Relaxed structures from a DFT study of interstitial Ar in BAs (F-43m)

They can include metastable forms and reference structures, such as a clean host or a free molecule. Learned potentials proposed many of the starting structures, and made any amorphous part.

A periodic cell (ArAs27B27), relaxed in r2SCAN with forces of up to 0.29 eV/Å left:
55
Lattice="-7.1767 0 7.1767 0 7.1767 7.1767 -7.1767 7.1767 0" pbc="T T T"
B -2.345 0.096 2.316
B -7.108 4.852 2.312
B -4.803 2.395 2.441
B -2.407 4.79 2.383
As -3.598 3.596 3.59
As -5.968 6.004 3.557
As -8.368 8.409 3.555
B -9.191 5.189 4.371
B -7.232 7.146 4.737
B -4.767 0.015 4.775
B -7.184 2.431 4.775
B -2.393 2.407 4.778
B -4.791 4.802 4.776
B -0.007 4.784 4.782
B -2.411 7.188 4.781
B -4.974 9.398 4.774
As -5.981 3.603 5.969
As -8.372 6.001 5.982
As -3.604 5.988 5.976
As -6.12 8.252 5.987
As -10.768 8.391 5.97
As -8.382 10.767 5.978
As -4.298 10.076 6.668
B -4.785 2.411 7.173
B -7.193 4.768 7.171
B -2.392 4.804 7.168
B -4.817 7.138 7.197
B -9.607 7.178 7.172
B -2.407 9.53 7.218
B -7.237 9.552 7.199
B -4.849 11.969 7.22
As -8.409 3.591 8.34
As -10.786 5.964 8.342
As -8.353 13.201 8.316
As -6.004 5.957 8.377
As -13.16 8.39 8.35
As -8.42 8.366 8.379
As -3.602 8.353 8.399
As -10.762 10.787 8.364
As -6.026 10.773 8.403
B -7.18 2.426 9.539
B -11.951 7.193 9.543
B -7.198 7.175 9.574
B -9.569 9.609 9.578
B -11.939 11.984 9.576
As -8.207 10.83 10.611
As -10.72 13.352 10.611
As -8.39 5.981 10.763
As -10.791 8.373 10.763
As -5.997 8.377 10.771
As -13.174 10.759 10.761
Ar -10.45 11.112 12.024
As -8.409 8.419 13.13
As -13.137 13.146 13.133
B -7.166 7.214 14.297

A periodic cell (ArAs27B27, charge +2), relaxed in r2SCAN with forces of up to 0.38 eV/Å left:
55
Lattice="-7.1767 0 7.1767 0 7.1767 7.1767 -7.1767 7.1767 0" pbc="T T T"
B -4.838 4.779 0.084
B -2.325 0.133 2.247
B -7.12 4.853 2.309
B -2.406 4.78 2.403
As -3.607 3.59 3.583
As -5.973 5.989 3.569
As -8.382 8.417 3.552
B -9.126 5.275 4.348
B -7.267 7.12 4.724
B -4.755 0.018 4.775
B -7.181 2.43 4.79
B -2.411 2.4 4.777
B -4.8 4.785 4.78
B -0.017 4.774 4.788
B -2.407 7.164 4.791
B -4.974 9.364 4.852
As -5.981 3.592 5.981
As -8.401 5.987 6.033
As -3.607 5.972 5.972
As -6.157 8.232 5.992
As -10.775 8.39 5.979
As -8.398 10.764 5.971
As -4.007 10.257 6.579
B -7.133 0.012 7.133
B -9.491 2.358 7.21
B -4.786 2.406 7.185
B -7.192 4.752 7.175
B -2.402 4.793 7.167
B -4.852 7.119 7.164
B -9.626 7.185 7.191
B -7.255 9.541 7.186
As -8.352 13.192 8.29
As -8.377 3.594 8.39
As -10.78 5.971 8.393
As -6.023 5.952 8.383
As -13.148 8.382 8.362
As -8.428 8.366 8.4
As -3.681 8.357 8.354
As -6.059 10.746 8.387
As -10.768 10.785 8.37
B -7.162 2.402 9.563
B -4.773 4.816 9.561
B -11.964 7.195 9.577
B -7.207 7.17 9.578
B -9.579 9.615 9.594
B -4.831 9.573 9.596
As -8.212 10.82 10.636
As -10.723 13.412 10.565
As -8.387 5.973 10.771
As -10.778 8.363 10.796
As -6.011 8.367 10.77
As -13.186 10.757 10.78
Ar -10.581 11.202 11.873
As -8.373 8.367 13.124
As -13.126 13.123 13.119

A periodic cell (ArAs27B27, charge +1, atomic moments summing to 0.6 μB), relaxed in r2SCAN with forces of up to 0.20 eV/Å left:
55
Lattice="-7.1767 0 7.1767 0 7.1767 7.1767 -7.1767 7.1767 0" pbc="T T T"
B -2.391 2.348 0.049
B -4.855 4.809 0.053
B -2.34 0.095 2.305
B -7.11 4.859 2.306
B -4.807 2.391 2.423
B -2.409 4.786 2.393
As -3.602 3.593 3.587
As -5.968 5.997 3.564
As -8.375 8.411 3.559
B -9.162 5.215 4.361
B -7.245 7.134 4.737
B -4.764 0.018 4.779
B -7.182 2.432 4.779
B -2.401 2.404 4.78
B -4.794 4.793 4.78
B -0.016 4.785 4.784
B -2.412 7.178 4.783
B -4.986 9.386 4.805
As -5.981 3.597 5.976
As -8.38 5.993 6.003
As -3.604 5.981 5.974
As -6.133 8.241 5.989
As -10.772 8.392 5.976
As -8.389 10.768 5.975
As -4.194 10.183 6.622
B -7.164 0.038 7.126
B -4.787 2.408 7.181
B -7.193 4.76 7.175
B -2.396 4.8 7.169
B -4.822 7.135 7.186
B -9.614 7.179 7.177
B -7.24 9.549 7.19
As -8.355 13.2 8.308
As -8.402 3.592 8.363
As -10.783 5.97 8.366
As -6.009 5.958 8.38
As -3.611 8.341 8.39
As -13.16 8.389 8.357
As -8.418 8.363 8.384
As -10.764 10.786 8.365
As -6.038 10.765 8.395
B -7.176 2.417 9.553
B -4.764 4.81 9.573
B -11.961 7.196 9.557
B -7.199 7.174 9.575
B -9.569 9.608 9.576
As -8.197 10.823 10.609
As -10.724 13.362 10.609
As -8.389 5.981 10.763
As -10.787 8.368 10.774
As -6.001 8.373 10.769
As -13.178 10.766 10.771
Ar -10.461 11.101 11.938
As -8.406 8.406 13.122
As -13.147 13.15 13.125

A periodic cell (ArAs27B27, charge +2), relaxed in r2SCAN with forces of up to 0.19 eV/Å left:
55
Lattice="-7.1767 0 7.1767 0 7.1767 7.1767 -7.1767 7.1767 0" pbc="T T T"
B -4.775 4.773 0.015
B -2.46 2.397 0.082
B -7.153 7.09 0.079
B -4.799 2.407 2.411
B -7.138 4.758 2.398
B -2.398 4.818 2.439
B -7.196 9.527 2.455
As -5.955 6.032 3.528
As -3.535 3.567 3.576
As -8.382 8.327 3.637
B -4.316 5.218 4.39
B -7.148 7.135 4.824
B -9.573 9.553 4.832
B -4.775 9.566 4.792
B -7.162 11.948 4.794
Ar -5.144 4.631 5.968
As -8.384 5.923 5.982
As -3.297 6.249 5.953
As -10.794 8.331 5.979
As -5.966 8.368 5.979
As -8.358 10.755 5.98
As -6.59 2.952 6.312
B -2.375 4.782 7.153
B -9.562 7.155 7.174
B -4.764 7.19 7.17
B -12.042 9.386 7.239
B -7.167 9.558 7.175
B -7.364 4.686 7.291
As -8.368 8.364 8.344
As -10.828 10.747 8.314
As -5.995 5.923 8.353
As -10.753 5.974 8.373
As -3.612 8.354 8.421
As -5.972 10.752 8.367
As -8.379 13.111 8.413
As -8.48 3.558 8.511
As -13.162 8.267 8.485
B -7.154 7.156 9.513
B -9.583 9.593 9.491
B -11.902 7.182 9.586
B -11.975 11.931 9.562
B -9.576 14.324 9.6
As -8.305 5.993 10.748
As -5.961 8.318 10.721
As -10.729 8.433 10.74
As -8.414 10.778 10.709
As -13.156 10.747 10.77
As -10.78 13.123 10.76
B -7.199 9.544 11.752
B -9.382 7.348 11.863
B -9.583 11.935 11.961
B -11.971 14.318 11.962
As -10.769 10.753 13.167
As -13.152 13.131 13.168
As -8.355 8.373 13.314

A periodic cell (ArAs27B27, charge +1, atomic moments summing to 0.6 μB), relaxed in r2SCAN with forces of up to 0.29 eV/Å left:
55
Lattice="-7.1767 0 7.1767 0 7.1767 7.1767 -7.1767 7.1767 0" pbc="T T T"
B -4.775 4.773 0.006
B -4.795 2.395 2.403
B -7.147 4.765 2.391
B -2.399 4.801 2.426
B -7.193 9.523 2.458
As -5.953 6.049 3.49
As -3.537 3.568 3.558
As -8.382 8.326 3.633
B -4.346 5.203 4.384
B -7.144 7.132 4.815
B -9.573 9.558 4.824
Ar -5.276 4.597 5.836
As -3.343 6.199 5.922
As -8.363 5.921 6
As -10.787 8.352 5.992
As -5.964 8.364 5.974
As -8.358 10.756 5.975
As -6.611 2.914 6.526
B -2.385 4.783 7.143
B -9.552 7.162 7.175
B -4.763 7.17 7.156
B -2.436 9.549 7.216
B -7.165 9.557 7.173
B -7.173 14.293 7.211
B -7.329 4.721 7.343
B -11.988 9.434 7.278
As -10.794 10.761 8.335
As -5.981 5.945 8.371
As -10.75 5.972 8.363
As -3.604 8.35 8.394
As -8.361 8.368 8.358
As -5.971 10.753 8.364
As -8.377 13.122 8.385
As -8.478 3.549 8.502
As -13.16 8.279 8.461
B -7.144 7.177 9.544
B -9.553 9.601 9.526
B -11.909 7.191 9.561
B -11.961 11.941 9.574
B -9.571 14.326 9.587
As -8.322 5.987 10.738
As -10.733 8.418 10.729
As -5.966 8.36 10.762
As -13.154 10.748 10.769
As -8.367 10.772 10.755
As -10.767 13.135 10.77
B -9.436 7.297 11.861
B -7.212 9.525 11.894
B -11.948 9.562 11.961
B -9.568 11.939 11.969
B -14.341 11.952 11.962
B -11.963 14.334 11.967
As -8.377 8.351 13.187
As -10.764 10.75 13.162
As -13.152 13.138 13.161

A periodic cell (ArAs64B64, charge +2), relaxed in r2SCAN with forces of up to 0.14 eV/Å left:
129
Lattice="-9.5689 0 9.5689 0 9.5689 9.5689 -9.5689 9.5689 0" pbc="T T T"
B -2.418 2.397 0.045
B -4.78 4.791 0.011
B -7.17 7.163 0.035
B -9.585 9.555 0.042
B -4.804 2.414 2.411
B -7.145 4.78 2.4
B -9.573 7.163 2.424
B -11.974 9.564 2.425
B -7.177 9.553 2.436
B -9.594 11.959 2.444
As -3.511 3.598 3.538
As -5.933 6.107 3.452
As -8.373 8.351 3.626
As -10.783 10.754 3.632
B -4.291 5.268 4.333
B -11.969 7.167 4.805
B -7.132 7.152 4.807
B -9.569 9.557 4.818
B -11.972 11.976 4.83
B -7.175 11.962 4.803
Ar -5.328 4.672 5.824
As -3.319 6.229 5.931
As -8.376 5.933 5.998
As -10.769 8.361 5.996
As -5.963 8.384 5.985
As -13.193 10.749 6
As -8.368 10.765 5.994
As -10.749 13.165 5.99
As -6.584 2.94 6.452
B -2.387 4.8 7.144
B -11.966 4.783 7.2
B -14.354 7.174 7.2
B -9.557 7.164 7.188
B -4.756 7.192 7.158
B -11.963 9.568 7.189
B -7.17 9.566 7.187
B -2.398 9.574 7.195
B -9.563 11.961 7.188
B -4.784 11.962 7.194
B -7.175 14.354 7.194
B -9.57 16.741 7.19
B -14.422 11.804 7.294
B -7.377 4.686 7.353
As -5.991 5.945 8.392
As -10.762 5.98 8.387
As -13.154 8.374 8.387
As -8.365 8.37 8.374
As -3.586 8.373 8.397
As -10.766 10.772 8.372
As -5.978 10.765 8.384
As -13.21 13.165 8.357
As -8.371 13.16 8.384
As -10.772 15.554 8.389
As -8.523 3.54 8.549
As -15.584 10.651 8.518
B -11.972 11.974 9.546
B -11.938 7.193 9.561
B -7.175 7.169 9.566
B -14.328 9.535 9.627
B -9.56 9.575 9.564
B -4.789 9.569 9.584
B -7.176 11.959 9.573
B -14.37 14.34 9.595
B -9.567 14.351 9.577
B -11.968 16.738 9.593
B -9.631 4.804 9.656
B -16.783 11.921 9.66
As -13.134 6.008 10.741
As -10.78 3.59 10.806
As -8.363 5.985 10.776
As -15.551 8.398 10.771
As -10.748 8.392 10.761
As -5.973 8.363 10.767
As -17.975 10.739 10.84
As -13.154 10.792 10.764
As -8.368 10.769 10.766
As -3.605 10.762 10.8
As -15.562 13.149 10.798
As -10.777 13.171 10.759
As -5.979 13.159 10.765
As -13.165 15.544 10.783
As -8.379 15.545 10.79
As -10.775 17.933 10.801
B -11.921 4.83 11.943
B -9.534 7.201 11.945
B -14.303 7.268 11.885
B -11.933 9.615 11.938
B -9.564 11.976 11.947
B -7.167 9.566 11.952
B -14.352 11.961 11.98
B -11.97 14.346 11.974
B -16.749 14.354 11.983
B -14.362 16.736 11.977
As -10.703 6.02 13.142
As -13.119 8.445 13.129
As -8.35 8.381 13.159
As -5.982 10.746 13.17
As -15.549 10.771 13.175
As -10.755 10.8 13.155
As -17.941 13.157 13.177
As -13.162 13.16 13.177
As -8.388 13.169 13.167
As -15.552 15.547 13.179
As -10.778 15.542 13.175
As -13.166 17.929 13.176
B -11.789 7.351 14.279
B -9.567 9.576 14.316
B -7.272 11.87 14.307
B -14.339 9.583 14.358
B -11.962 11.964 14.368
B -9.586 14.34 14.371
B -19.127 14.364 14.362
B -14.355 14.352 14.375
B -16.746 16.745 14.371
B -14.367 19.12 14.371
As -10.696 8.451 15.576
As -8.462 10.687 15.64
As -13.157 10.774 15.566
As -15.549 13.159 15.568
As -10.782 13.154 15.576
As -13.163 15.547 15.572
As -17.937 15.551 15.567
As -15.557 17.93 15.575
B -9.646 11.941 16.815
B -16.764 19.073 16.812
As -10.813 10.746 18.003
As -13.161 13.157 17.963
As -15.552 15.55 17.96
As -17.966 17.905 17.994

A periodic cell (ArAs64B64), relaxed in r2SCAN with forces of up to 0.14 eV/Å left:
129
Lattice="-9.5689 0 9.5689 0 9.5689 9.5689 -9.5689 9.5689 0" pbc="T T T"
B -2.366 0.031 2.336
B -4.756 2.357 2.42
B -7.206 4.759 2.448
B -9.609 7.207 2.421
B -4.799 7.166 2.386
As -3.582 3.597 3.575
As -5.991 5.972 3.595
As -8.37 8.379 3.577
As -10.749 10.785 3.562
B -4.733 0.115 4.661
B -11.852 7.231 4.663
B -2.37 2.425 4.759
B -4.784 4.783 4.778
B -7.18 7.18 4.779
B -2.398 7.174 4.781
B -9.538 9.596 4.758
B -4.79 9.567 4.783
As -10.723 8.401 5.944
As -13.133 10.811 5.946
As -5.982 3.589 5.971
As -8.375 5.982 5.972
As -3.591 5.976 5.975
As -5.987 8.372 5.978
As -8.371 10.773 5.974
As -10.761 13.163 5.972
B -13.926 7.609 6.713
B -11.919 9.614 7.136
B -4.781 2.4 7.162
B -11.967 4.822 7.164
B -7.178 4.786 7.168
B -2.396 4.782 7.17
B -9.564 7.185 7.161
B -4.787 7.176 7.17
B -16.713 9.565 7.164
B -7.181 9.57 7.171
B -2.396 9.567 7.172
B -9.636 11.898 7.153
B -4.8 11.962 7.181
B -7.349 14.188 7.221
B -9.571 16.734 7.182
As -13.079 8.458 8.336
As -8.373 3.593 8.364
As -10.76 5.99 8.359
As -5.983 5.981 8.366
As -8.377 8.373 8.365
As -3.592 8.372 8.368
As -15.544 10.772 8.36
As -10.782 10.752 8.361
As -5.996 10.757 8.379
As -8.514 13.02 8.401
As -13.16 13.155 8.366
As -10.778 15.538 8.376
As -6.704 14.828 9.114
B -11.979 7.165 9.541
B -14.372 9.554 9.543
B -7.174 2.397 9.557
B -9.567 4.792 9.557
B -4.785 4.786 9.561
B -7.179 7.179 9.56
B -2.394 7.178 9.561
B -9.594 9.548 9.564
B -4.785 9.571 9.561
B -11.986 11.94 9.564
B -7.212 11.898 9.602
B -9.64 14.323 9.599
B -4.816 14.247 9.674
B -7.29 16.714 9.675
As -10.766 3.6 10.748
As -13.191 5.969 10.745
As -15.568 8.339 10.745
As -17.933 10.765 10.748
As -3.583 10.781 10.738
As -10.755 17.949 10.741
As -8.371 5.983 10.758
As -10.787 8.356 10.761
As -5.982 8.375 10.756
As -13.179 10.746 10.761
As -8.402 10.721 10.782
As -10.811 13.129 10.782
As -15.55 13.161 10.758
As -13.159 15.551 10.758
As -5.99 13.05 10.868
As -8.486 15.541 10.868
B -9.557 2.407 11.939
B -11.964 4.797 11.941
B -4.777 7.189 11.944
B -16.738 9.567 11.943
B -7.171 4.793 11.956
B -9.574 7.168 11.958
B -11.978 9.556 11.959
B -7.182 9.552 11.969
B -9.59 11.942 11.973
B -14.366 11.96 11.959
B -11.98 14.352 11.967
As -5.98 10.795 13.116
As -15.538 15.564 13.148
As -10.742 15.553 13.119
As -13.122 17.98 13.089
As -10.771 5.979 13.154
As -13.171 8.362 13.154
As -8.375 8.358 13.168
As -10.782 10.748 13.166
As -15.556 10.762 13.155
As -8.395 13.136 13.184
As -17.935 13.168 13.15
As -13.174 13.158 13.167
B -9.56 4.794 14.347
B -16.74 11.976 14.349
B -9.574 9.556 14.359
B -7.179 11.95 14.357
B -11.976 11.958 14.358
B -14.351 14.39 14.361
B -9.583 14.354 14.355
B -16.71 16.754 14.362
As -12.974 15.616 15.371
As -15.484 18.131 15.372
As -10.779 13.159 15.549
As -10.768 8.361 15.553
As -13.169 10.765 15.555
As -8.374 10.753 15.55
As -15.571 13.168 15.579
As -17.936 15.534 15.575
B -9.571 11.963 16.741
Ar -15.117 15.998 16.991
As -10.767 10.767 17.931
As -13.193 13.186 17.933
As -17.917 17.909 17.937
B -9.55 9.569 19.111
B -11.963 11.987 19.108

A periodic cell (ArAs64B64, charge +2), relaxed in r2SCAN with forces of up to 0.11 eV/Å left:
129
Lattice="-9.5689 0 9.5689 0 9.5689 9.5689 -9.5689 9.5689 0" pbc="T T T"
B -2.416 2.4 0.042
B -7.17 7.163 0.032
B -9.585 9.553 0.042
B -4.798 2.414 2.406
B -7.144 4.782 2.394
B -9.57 7.162 2.424
B -11.974 9.562 2.424
B -7.178 9.552 2.436
B -9.592 11.961 2.44
As -3.522 3.593 3.548
As -5.934 6.105 3.453
As -8.372 8.347 3.627
As -10.781 10.752 3.628
B -4.309 5.255 4.351
B -11.967 7.166 4.804
B -7.138 7.15 4.812
B -9.569 9.558 4.816
B -11.97 11.975 4.826
B -7.175 11.962 4.803
Ar -5.349 4.712 5.847
As -3.318 6.232 5.924
As -8.381 5.928 6.007
As -10.768 8.358 5.997
As -5.963 8.38 5.987
As -13.187 10.745 5.996
As -8.369 10.762 5.994
As -10.751 13.164 5.987
As -6.578 2.941 6.434
B -2.387 4.804 7.14
B -11.966 4.784 7.201
B -14.353 7.173 7.199
B -9.561 7.165 7.193
B -4.758 7.192 7.164
B -11.963 9.567 7.188
B -7.17 9.567 7.185
B -2.402 9.574 7.197
B -9.564 11.964 7.185
B -4.784 11.964 7.193
B -7.175 14.355 7.191
B -9.569 16.739 7.192
B -14.423 11.802 7.279
B -7.389 4.683 7.362
As -13.214 13.167 8.347
As -5.998 5.945 8.397
As -10.767 5.979 8.392
As -13.155 8.373 8.386
As -8.367 8.371 8.374
As -3.589 8.37 8.4
As -10.768 10.773 8.369
As -5.977 10.763 8.382
As -8.37 13.159 8.381
As -10.773 15.547 8.39
As -15.584 10.651 8.513
As -8.525 3.545 8.554
B -11.978 11.98 9.539
B -14.348 4.792 9.578
B -11.943 7.196 9.566
B -7.18 7.173 9.568
B -14.327 9.538 9.629
B -9.562 9.581 9.562
B -4.791 9.571 9.585
B -7.174 11.962 9.571
B -14.372 14.341 9.591
B -9.568 14.351 9.575
B -11.968 16.737 9.591
B -9.637 4.807 9.663
B -16.786 11.926 9.655
As -13.136 6.003 10.745
As -10.786 3.591 10.812
As -8.365 5.986 10.783
As -15.551 8.393 10.772
As -10.747 8.393 10.761
As -5.976 8.36 10.767
As -17.973 10.735 10.837
As -13.15 10.792 10.767
As -8.366 10.771 10.764
As -3.6 10.759 10.797
As -15.561 13.147 10.796
As -10.78 13.167 10.756
As -5.976 13.157 10.763
As -13.166 15.54 10.78
As -8.377 15.541 10.788
As -10.775 17.927 10.802
B -14.299 7.269 11.892
B -11.927 9.62 11.941
B -9.565 11.979 11.944
B -11.928 4.826 11.951
B -9.537 7.208 11.951
B -7.169 9.568 11.95
B -14.354 11.962 11.98
B -11.969 14.347 11.972
B -16.749 14.353 11.982
B -14.361 16.736 11.974
As -10.708 6.017 13.143
As -13.115 8.447 13.131
As -8.348 8.386 13.167
As -5.973 10.74 13.159
As -15.55 10.767 13.176
As -10.748 10.799 13.162
As -17.941 13.155 13.178
As -13.161 13.158 13.175
As -8.387 13.173 13.161
As -15.55 15.544 13.176
As -10.777 15.538 13.175
As -13.165 17.924 13.175
B -11.789 7.354 14.281
B -9.556 9.586 14.332
B -7.254 11.879 14.283
B -14.339 9.583 14.359
B -11.963 11.965 14.369
B -9.585 14.34 14.372
B -19.127 14.365 14.362
B -14.355 14.352 14.373
B -16.744 16.744 14.369
B -14.365 19.119 14.369
As -10.694 8.449 15.579
As -13.157 10.771 15.566
As -15.549 13.157 15.566
As -10.78 13.152 15.576
As -13.161 15.543 15.571
As -17.937 15.55 15.566
As -15.554 17.925 15.574
As -8.439 10.699 15.65
B -9.642 11.948 16.821
B -16.758 19.068 16.814
As -10.809 10.742 17.999
As -13.161 13.156 17.961
As -15.55 15.547 17.958
As -17.966 17.902 17.995

A periodic cell (ArAs64B64, charge +1, atomic moments summing to 0.6 μB), relaxed in r2SCAN:
129
Lattice="-9.5689 0 9.5689 0 9.5689 9.5689 -9.5689 9.5689 0" pbc="T T T"
B -2.36 0.038 2.332
B -4.754 2.366 2.407
B -9.596 7.21 2.405
B -4.795 7.171 2.395
As -3.583 3.599 3.575
As -5.991 5.973 3.593
As -8.366 8.38 3.575
As -10.747 10.786 3.561
B -11.83 7.245 4.645
B -4.721 0.127 4.651
B -2.367 2.424 4.756
B -4.784 4.785 4.777
B -7.18 7.181 4.777
B -2.395 7.174 4.782
B -9.539 9.599 4.755
B -4.793 9.569 4.782
As -10.718 8.403 5.94
As -13.129 10.813 5.942
As -5.981 3.592 5.97
As -8.373 5.982 5.97
As -3.592 5.978 5.975
As -5.986 8.371 5.977
As -8.371 10.771 5.973
As -10.762 13.162 5.973
B -13.911 7.619 6.708
B -11.936 9.596 7.132
B -9.565 2.399 7.167
B -4.777 2.403 7.158
B -11.954 4.828 7.159
B -7.175 4.79 7.166
B -2.394 4.785 7.168
B -9.56 7.188 7.158
B -4.785 7.178 7.169
B -0.011 7.169 7.18
B -16.707 9.579 7.162
B -7.181 9.57 7.169
B -9.641 11.893 7.154
B -4.798 11.953 7.177
B -7.369 14.164 7.241
As -8.37 3.596 8.361
As -10.749 5.991 8.36
As -5.98 5.983 8.364
As -13.1 8.434 8.359
As -8.375 8.375 8.366
As -3.591 8.373 8.366
As -10.79 10.741 8.36
As -15.543 10.785 8.361
As -5.994 10.756 8.378
As -8.526 13.006 8.41
As -13.157 13.158 8.363
As -10.776 15.539 8.377
As -6.598 14.938 9.06
B -9.546 0.007 9.54
B -11.959 2.421 9.536
B -11.972 7.158 9.546
B -14.376 9.562 9.547
B -7.173 2.405 9.56
B -9.561 4.793 9.56
B -4.782 4.789 9.558
B -7.175 7.181 9.558
B -2.392 7.182 9.56
B -9.596 9.545 9.561
B -4.783 9.573 9.56
B -11.987 11.938 9.558
B -7.215 11.899 9.599
B -9.633 14.319 9.596
B -4.794 14.259 9.671
B -7.274 16.741 9.668
As -10.763 3.601 10.747
As -17.933 10.772 10.749
As -3.579 10.785 10.731
As -10.749 17.954 10.734
As -13.178 5.977 10.763
As -8.367 5.987 10.758
As -15.558 8.355 10.761
As -10.783 8.355 10.764
As -5.98 8.376 10.753
As -8.407 10.718 10.782
As -13.176 10.751 10.761
As -10.812 13.126 10.778
As -15.544 13.165 10.758
As -13.155 15.553 10.754
As -5.996 13.058 10.857
As -8.474 15.535 10.856
B -9.556 2.41 11.94
B -11.958 4.793 11.948
B -4.77 7.194 11.941
B -16.742 9.575 11.948
B -7.169 4.794 11.956
B -9.571 7.168 11.959
B -11.976 9.558 11.958
B -7.179 9.553 11.963
B -9.587 11.947 11.968
B -14.364 11.961 11.957
B -7.204 14.328 12.007
B -11.976 14.353 11.96
As -5.979 10.798 13.106
As -17.933 13.169 13.149
As -15.533 15.567 13.143
As -10.73 15.552 13.103
As -13.114 17.986 13.079
As -10.766 5.98 13.156
As -13.166 8.367 13.159
As -8.375 8.361 13.164
As -15.553 10.767 13.154
As -10.779 10.752 13.161
As -8.394 13.136 13.182
As -13.168 13.155 13.159
B -9.559 4.79 14.35
B -16.744 11.973 14.347
B -7.172 11.954 14.35
B -9.578 14.359 14.349
B -9.571 9.562 14.355
B -11.971 11.96 14.355
B -14.337 14.391 14.353
B -16.708 16.76 14.357
As -12.938 15.62 15.353
As -15.483 18.155 15.364
As -10.77 8.371 15.548
As -13.163 10.762 15.548
As -8.371 10.761 15.544
As -10.772 13.159 15.544
As -15.566 13.153 15.575
As -17.948 15.538 15.578
B -11.963 9.57 16.743
Ar -15.158 15.914 16.788
As -10.76 10.773 17.924
As -13.187 13.183 17.917
As -17.92 17.919 17.921

A periodic cell (ArAs27B27), relaxed in r2SCAN with forces of up to 0.18 eV/Å left:
55
Lattice="-7.1767 0 7.1767 0 7.1767 7.1767 -7.1767 7.1767 0" pbc="T T T"
B -2.404 0.062 2.356
B -4.784 2.441 2.387
B -7.178 4.822 2.396
B -4.743 7.154 2.421
B -7.075 9.525 2.481
As -3.575 3.631 3.579
As -5.985 5.996 3.614
As -8.349 8.441 3.555
B -7.17 7.253 4.733
B -4.831 0.061 4.772
B -7.157 2.45 4.811
B -2.385 2.463 4.787
B -4.756 4.812 4.818
B -4.768 9.574 4.81
As -9.045 6.696 5.304
As -5.785 3.491 6.036
As -3.565 6.019 5.986
As -10.797 8.443 5.978
As -5.994 8.39 5.964
As -8.363 10.811 5.975
Ar -8.099 4.809 6.346
B -9.53 2.435 7.198
B -11.955 4.817 7.176
B -2.378 4.817 7.187
B -14.333 7.205 7.195
B -4.785 7.215 7.158
B -9.628 7.265 7.173
B -11.887 9.54 7.245
B -7.174 9.6 7.171
B -6.758 4.4 7.575
As -10.72 5.995 8.35
As -8.385 8.395 8.341
As -3.594 8.427 8.345
As -5.971 6.04 8.372
As -13.108 8.358 8.402
As -10.74 10.787 8.384
As -5.985 10.805 8.364
As -8.372 13.199 8.372
As -8.277 3.461 8.573
B -4.834 4.793 9.525
B -9.519 4.809 9.577
B -7.199 7.217 9.56
B -9.549 9.587 9.579
As -10.896 13.225 10.631
As -6.005 8.433 10.746
As -8.355 6.015 10.775
As -10.746 8.389 10.773
As -13.127 10.779 10.785
As -8.398 10.825 10.753
B -9.779 12.029 11.78
B -7.156 4.816 11.97
B -9.541 7.217 11.978
As -10.776 10.803 13.137
As -8.342 8.413 13.172
As -13.151 13.196 13.154

A periodic cell (ArAs27B27, charge +2), relaxed in HSE06 with forces of up to 0.16 eV/Å left:
55
Lattice="-7.1767 0 7.1767 0 7.1767 7.1767 -7.1767 7.1767 0" pbc="T T T"
B -4.774 4.773 0.02
B -2.459 2.397 0.085
B -7.152 7.089 0.082
B -4.797 2.405 2.41
B -7.139 4.758 2.398
B -2.393 4.818 2.436
B -7.197 9.528 2.456
As -5.955 6.039 3.523
As -3.53 3.571 3.569
As -8.384 8.33 3.638
B -4.314 5.226 4.395
B -7.148 7.137 4.825
B -9.574 9.557 4.834
B -4.773 9.566 4.793
B -7.162 11.949 4.795
Ar -5.137 4.627 5.966
As -8.386 5.926 5.98
As -3.288 6.259 5.952
As -10.796 8.333 5.979
As -5.962 8.368 5.977
As -8.353 10.754 5.979
As -6.599 2.944 6.322
B -2.376 4.781 7.148
B -9.564 7.157 7.173
B -4.765 7.183 7.165
B -12.04 9.393 7.242
B -7.164 9.555 7.174
B -7.36 4.689 7.287
As -8.367 8.363 8.339
As -10.824 10.753 8.318
As -5.991 5.922 8.354
As -10.75 5.974 8.371
As -3.612 8.347 8.417
As -5.972 10.749 8.365
As -8.385 13.111 8.41
As -8.475 3.557 8.505
As -13.165 8.274 8.479
B -7.153 7.158 9.512
B -9.58 9.591 9.491
B -11.903 7.186 9.581
B -11.979 11.928 9.567
B -9.577 14.324 9.605
As -8.301 5.992 10.744
As -5.96 8.318 10.723
As -10.733 8.436 10.735
As -8.417 10.779 10.71
As -13.159 10.743 10.774
As -10.784 13.12 10.76
B -7.209 9.536 11.764
B -9.381 7.35 11.853
B -9.586 11.934 11.966
B -11.972 14.316 11.966
As -10.771 10.751 13.172
As -13.153 13.128 13.172
As -8.367 8.36 13.319

A periodic cell (ArAs27B27, charge +1, net moment 1 μB), relaxed in HSE06 with forces of up to 0.18 eV/Å left:
55
Lattice="-7.1767 0 7.1767 0 7.1767 7.1767 -7.1767 7.1767 0" pbc="T T T"
B -2.332 0.092 2.309
B -7.105 4.864 2.307
B -4.806 2.39 2.423
B -2.413 4.786 2.388
As -3.604 3.595 3.584
As -5.961 6.006 3.56
As -8.37 8.413 3.561
B -9.163 5.209 4.361
B -7.242 7.133 4.737
B -4.762 0.021 4.779
B -7.179 2.432 4.782
B -2.401 2.406 4.776
B -4.794 4.797 4.777
B -0.018 4.787 4.783
B -2.413 7.181 4.785
B -4.985 9.388 4.809
As -5.979 3.604 5.973
As -8.377 5.997 6.005
As -3.608 5.985 5.972
As -6.133 8.241 5.992
As -10.771 8.398 5.973
As -8.39 10.77 5.971
As -4.205 10.168 6.633
B -7.159 0.036 7.126
B -4.782 2.417 7.179
B -7.192 4.76 7.178
B -2.395 4.804 7.164
B -4.826 7.133 7.19
B -9.615 7.182 7.177
B -2.399 9.512 7.233
B -7.242 9.551 7.188
B -4.863 11.975 7.232
As -13.157 8.396 8.347
As -8.353 13.198 8.304
As -8.407 3.588 8.359
As -10.788 5.968 8.359
As -6.009 5.954 8.389
As -3.612 8.33 8.4
As -8.419 8.366 8.386
As -10.759 10.793 8.364
As -6.044 10.76 8.401
B -7.176 2.416 9.548
B -11.959 7.201 9.548
B -7.203 7.171 9.577
B -9.571 9.612 9.58
B -11.937 11.982 9.582
As -8.188 10.824 10.603
As -10.721 13.365 10.607
As -8.398 5.978 10.762
As -10.789 8.368 10.774
As -6.003 8.371 10.765
As -13.184 10.762 10.772
Ar -10.455 11.098 11.939
As -8.403 8.404 13.125
As -13.144 13.147 13.121
